According to GGA-PBE, Zr₂TiO₆ (No. 164) has a cell parameter a of 3.570 Å, a c of 8.592 Å, a D_calc of 5.715 g/cm^3 and a mean nearest-neighbour distance of 2.127 Å.

According to GGA-PBEsol, Zn2SnGeO6 (R3) (-0.8% biaxial strain in the (0001) plane) has a cell parameter a of 5.119 Å, a c of 13.68 Å, a D_calc of 6.707 g/cm^3, a mean nearest-neighbour distance of 1.937 Å, a shortest Zn–neighbor distance in the first coordination shell of 1.970 Å and a first-shell Zn bond distance (max.) of 1.988 Å.

At the GGA-PBE level, Li3Co4O4F3 (I4/mmm) shows a cell parameter a of 2.961 Å, a c of 29.36 Å, a D_calc of 4.872 g/cm^3, a mean nearest-neighbour distance of 2.035 Å, a shortest Co–neighbor distance in the first coordination shell of 2.069 Å and a first-shell Co bond distance (max.) of 2.288 Å.

According to GGA-PBE, a 2D sheet of Hf₂PtS₅Se (+2% in-plane uniaxial strain perpendicular to the shortest lattice vector) has a cell parameter a of 3.638 Å, a b lattice parameter of 18.62 Å, a mean nearest-neighbour distance of 2.488 Å, a distance between the outermost atomic planes of 3.134 Å, a shortest Pt–neighbor distance in the first coordination shell of 2.421 Å and a first-shell Pt bond distance (max.) of 2.552 Å.

At the GGA-PBE level, InAlPAs (No. 156) shows a cell parameter a of 4.108 Å, a c of 6.807 Å, a D_calc of 4.134 g/cm^3, a mean nearest-neighbour distance of 2.500 Å, a shortest Al–neighbor distance in the first coordination shell of 2.470 Å and a first-shell Al bond distance (max.) of 2.477 Å.

According to GGA-PBE, PdAu (No. 166) has a cell parameter a of 2.881 Å, a c of 13.98 Å, a D_calc of 15.04 g/cm^3, a mean nearest-neighbour distance of 2.863 Å, a shortest Pd–neighbor distance in the first coordination shell of 2.863 Å and a first-shell Pd bond distance (max.) of 2.881 Å.

According to PBE+D3(BJ), ZrSn₄S₁₀ (No. 164) (biaxial ε_∥ = +0.8%, (0001) plane) has a cell parameter a of 3.690 Å, a c of 28.72 Å, a D_calc of 4.348 g/cm^3, a mean nearest-neighbour distance of 2.584 Å, a shortest Zr–neighbor distance in the first coordination shell of 2.569 Å and a first-shell Zr bond distance (max.) of 2.569 Å.

According to GGA-PBEsol, Mo₃CrN₄ (No. 12) (at 10 GPa) has a cell parameter a of 4.811 Å, a b lattice parameter of 2.771 Å, a c of 10.93 Å, a D_calc of 9.023 g/cm^3 and a mean nearest-neighbour distance of 2.089 Å.

According to GGA-PBE, Na6CO (P-6m2) has a cell parameter a of 4.638 Å, a c of 7.930 Å, a D_calc of 1.865 g/cm^3 and a mean nearest-neighbour distance of 2.543 Å.

According to PBE+U, La₄Cr₂Os₄O₁₉ (No. 23) has a cell parameter a of 9.006 Å, a b lattice parameter of 9.010 Å and a c of 9.211 Å.

At the r²SCAN level, ordered Si₀.₅Ge₀.₁₂₅Sn₀.₃₇₅ (No. 3) shows a cell parameter a of 5.867 Å, a b lattice parameter of 5.922 Å, a c of 5.878 Å, a D_calc of 4.400 g/cm^3, a mean nearest-neighbour distance of 2.488 Å and a cell angle beta (conventional cell) of 90.36 °.

At the GGA-PBE level, RuNi₆Al (No. 123) shows a cell parameter a of 5.064 Å, a c of 3.610 Å, a D_calc of 8.613 g/cm^3, a mean nearest-neighbour distance of 2.531 Å, a shortest Ni–neighbor distance in the first coordination shell of 2.530 Å and a first-shell Ni bond distance (max.) of 2.543 Å.

At the GGA-PBE level, InAlO₃ (No. 160) shows a cell parameter a of 5.256 Å, a c of 6.777 Å, a D_calc of 5.832 g/cm^3 and a mean nearest-neighbour distance of 1.921 Å.

According to GGA-PBE, Al5GaAs6 (P31m) has a cell parameter a of 7.003 Å, a c of 6.648 Å, a D_calc of 3.848 g/cm^3 and a mean nearest-neighbour distance of 2.478 Å.

According to GGA-PBEsol, Ga₂AlN₃ (No. 156) (biaxial ε_∥ = -1%, (112̄0) plane) has a cell parameter a of 3.140 Å, a c of 15.22 Å, a D_calc of 5.284 g/cm^3, a mean nearest-neighbour distance of 1.908 Å, a shortest Ga–neighbor distance in the first coordination shell of 1.924 Å and a first-shell Ga bond distance (max.) of 1.948 Å.

At the PBE+U level, Ag₂CoVF₇ (No. 74) shows a cell parameter a of 7.622 Å, a b lattice parameter of 10.60 Å and a c of 7.735 Å.

At the GGA-PBEsol level, LaYSc₂O₆ (No. 121) shows a cell parameter a of 5.596 Å, a c of 8.017 Å, a D_calc of 5.472 g/cm^3 and a mean nearest-neighbour distance of 2.117 Å.

According to rev-vdW-DF2, PbRuN₂ (No. 160) has a cell parameter a of 3.268 Å, a c of 20.53 Å, a D_calc of 8.820 g/cm^3 and a mean nearest-neighbour distance of 2.009 Å.

At the GGA-PBE level, ordered Hf₀.₂₅Ti₀.₇₅O₂ (No. 71) (uniaxial strain ε = +1.5% along [010]) shows a cell parameter a of 6.044 Å, a b lattice parameter of 6.724 Å, a c of 6.686 Å, a D_calc of 5.501 g/cm^3, a mean nearest-neighbour distance of 1.973 Å and a shortest O–neighbor distance in the first coordination shell of 1.956 Å.

At the GGA-PBEsol level, corundum-type titanium sesquioxide shows a cell parameter a of 5.044 Å, a c of 13.89 Å, a D_calc of 4.679 g/cm^3 and a mean nearest-neighbour distance of 2.000 Å. Experiment gives it a = 5.16, c = 13.57 Å and a density of 4.59 g/cm³.

At the GGA-PBEsol level, LaBiAl₂O₆ (No. 132) (at 8 GPa) shows a cell parameter a of 5.242 Å, a c of 7.527 Å, a D_calc of 7.994 g/cm^3, a mean nearest-neighbour distance of 1.992 Å, a shortest La–neighbor distance in the first coordination shell of 2.456 Å and a first-shell La bond distance (max.) of 2.840 Å.

According to GGA-PBE, titanium monosilicide (No. 65) (biaxial ε_∥ = +1%, (001) plane) has a cell parameter a of 3.691 Å, a b lattice parameter of 4.228 Å, a c of 3.781 Å, a D_calc of 4.274 g/cm^3, a mean nearest-neighbour distance of 2.642 Å and a shortest Ti–neighbor distance in the first coordination shell of 2.642 Å. When unstrained TiSi (Pnma) is measured, the density is 4.21 g/cm³ (X-ray).

According to r²SCAN, LaAsTe (No. 62) (biaxial ε_∥ = +2.4%, (001) plane) has a cell parameter a of 8.125 Å, a b lattice parameter of 4.299 Å, a c of 10.23 Å, a D_calc of 6.347 g/cm^3, a mean nearest-neighbour distance of 3.035 Å and a shortest La–neighbor distance in the first coordination shell of 3.159 Å. As measured, LaAsTe (Pnma) has a = 7.835, b = 4.172, c = 10.299 Å (153 K, on the paper's own axes).

At the PBE+D3(BJ) level, Bi₂Sb₂S₃Te₃ (No. 8) (uniaxial strain ε = -1.5% along [010]) shows a cell parameter a of 19.51 Å, a b lattice parameter of 4.079 Å, a c of 7.195 Å, a D_calc of 6.647 g/cm^3, a mean nearest-neighbour distance of 2.822 Å and a shortest Bi–neighbor distance in the first coordination shell of 2.733 Å.

At the GGA-PBE level, LaTaTe (No. 129) (at 2 GPa) shows a cell parameter a of 3.987 Å, a c of 10.76 Å, a D_calc of 8.689 g/cm^3, a mean nearest-neighbour distance of 3.036 Å, a shortest La–neighbor distance in the first coordination shell of 3.145 Å and a first-shell La bond distance (max.) of 3.987 Å.

According to GGA-PBE, Zr₃Mo₃Bi₂ (No. 155) has a cell parameter a of 7.661 Å, a c of 9.408 Å, a D_calc of 10.20 g/cm^3, a mean nearest-neighbour distance of 2.786 Å, a shortest Bi–neighbor distance in the first coordination shell of 3.010 Å and a first-shell Bi bond distance (max.) of 3.051 Å.

According to GGA-PBE, Hf₄CN₃ (No. 12) (biaxial ε_∥ = +3%, (001) plane) has a cell parameter a of 11.03 Å, a b lattice parameter of 3.325 Å, a c of 5.504 Å, a D_calc of 12.84 g/cm^3, a mean nearest-neighbour distance of 2.267 Å and a shortest C–neighbor distance in the first coordination shell of 2.260 Å.

At the PBE+D3(BJ) level, B3 zinc(II) oxide shows a cell parameter a of 4.586 Å, a D_calc of 5.605 g/cm^3, a mean nearest-neighbour distance of 1.986 Å and a d_min(Zn–any atom) of 1.986 Å. As measured, it has a = 4.463 Å (zinc blende). As measured, ZnO (zincite, P63mc) has a density of 5.68 g/cm³ (specific gravity).

At the GGA-PBEsol level, CdSbSnBr (No. 59) shows a cell parameter a of 4.037 Å, a b lattice parameter of 4.308 Å, a c of 12.59 Å, a D_calc of 6.566 g/cm^3 and a mean nearest-neighbour distance of 3.028 Å.

At the DFT-LDA level, Zn₆WO₈ (No. 225) (at 6 GPa) shows a cell parameter a of 8.440 Å, a D_calc of 7.779 g/cm^3, a mean nearest-neighbour distance of 2.051 Å, a shortest Zn–neighbor distance in the first coordination shell of 2.110 Å, a first-shell Zn bond distance (max.) of 2.114 Å and a volume strain ε_V of -3.932 %.

According to GGA-PBE, BaHfH₆ (No. 166) (at 3 GPa) has a cell parameter a of 3.556 Å, a c of 19.50 Å, a D_calc of 7.510 g/cm^3, a mean nearest-neighbour distance of 2.026 Å, a shortest Hf–neighbor distance in the first coordination shell of 1.950 Å and a first-shell Hf bond distance (max.) of 2.156 Å.

At the PBE+U level, SrCdNi₄O₈ (No. 44) shows a cell parameter a of 8.033 Å, a b lattice parameter of 9.050 Å and a c of 5.113 Å.